Calculated properties

Compound	Symmetry	Case	Functional	Remark	Result	measured
gallium aluminum indium nitride GaAlInN3	P3m1	neutral aluminum-on-gallium antisite defect, 24-atom cell, from the pure elements	AM05	doubtful: it includes the strain energy of another functional's geometry	defect formation enthalpy ΔHf -2.06 eV	-
MgLa2Ni2 intermetallic	P4/mbm	neutral nickel vacancy defect, 30-atom cell, from the pure elements	r2SCAN+rVV10	doubtful: it includes the strain energy of another functional's geometry	defect formation enthalpy ΔHf 0.44 eV	-
AgCu4Al5 intermetallic	C2/m	neutral copper vacancy defect (11-fold site), 30-atom cell	DFT-PBEsol	-	density of states N(E) averaged over approximately EF ± 0.4 eV 0.222 states/eV per atom	-
Ga6Al2AsP5Sb2	Pm	-	PET-OMAD-S (machine-learned potential)	-	G_VRH 36.12 GPa; Hill Young's modulus EH 92.05 GPa; maximum zone-centre phonon frequency ω_max of the modelled cell 407.4 cm^-1; energy of mixing ΔE_mix (reference states: Ga3AlAs3Sb and Ga3AlP3Sb, both in space group R3m) 0.568 meV per atom	-
strontium platinum oxide Sr4PtO6	R-3c	rhodium dopant on a platinum site, 1 in 4	DFT-PBEsol	-	net μ_spin per cell 1 μ_B; largest local magnetic moment (spin contribution) 0.517 μ_B	-
TaVO5	Pmn21	(100) surface, 3.8 Å film	DFT-r2SCAN	-	calculated VBM–CBM gap 2.61 eV	-
hafnium tungsten aluminum carbide Hf3WAl2C2	P3m1	boron dopant on a carbon site (next to 3 Hf and 3 W), 1 in 8	r2SCAN+rVV10	doubtful: it includes the strain energy of another functional's geometry	energy of substitution 0.23 eV	-
Cu2O	Pn-3m	neutral O vacancy, 24-atom cell	DFT-PBE	-	mean outward NN displacement Δr around the defect -0.327 Å; largest displacement magnitude among host-lattice atoms 0.327 Å	-
fluorite-type cobalt disilicide	Fm-3m	silver dopant on a cobalt site, 1 in 8	MS2	doubtful: it includes the strain energy of another functional's geometry	energy of substitution 2.87 eV	-
LaY2BiSe4	P4/mmm	-	LDA (VWN)	-	density of states N(E) averaged over approximately EF ± 0.4 eV 0.512 states/eV per atom	-
sinoite (disilicon dinitride oxide)	-	-	DFT-r2SCAN	-	calculated VBM–CBM gap 5.44 eV	-
BC8 germanium	-	-	DFT-PBEsol	-	a 6.948 Å; mass per unit volume 5.753 g cm⁻³; mean nearest-neighbor separation 2.456 Å; d_min (non-H atoms only) 2.456 Å	a = 6.932 Å, density = 5846 kg/m³, or 5.846 g/cm³ (δ, cubic, metastable, decompressed from high pressure)
CrSi2-type tantalum digermanide	-	(0001) slab, 9.0 Å film	DFT-PBEsol	-	work function φ 4.41 eV	-
gallium aluminum arsenide GaAl4As5	Imm2	germanium dopant on an arsenic site (next to 3 Al and 1 Ga), 20% Ge	DFT (LDA)	-	calculated largest eigenvalue gap in the neighborhood of the Fermi level 0.318 eV; calculated E_LUMO − E_HOMO 0.000 eV	-
GeSb2S4	R3m	neutral germanium vacancy defect, 28-atom cell	HSE06@PBE	doubtful: a single step from semilocal orbitals may not be sound here	calculated largest eigenvalue gap in the neighborhood of the Fermi level 0.753 eV; calculated E_LUMO − E_HOMO 0.753 eV	-
ReSSe	R3m	-	PBE+D3(BJ)	-	mean atomic volume 17.8 Å³/atom	-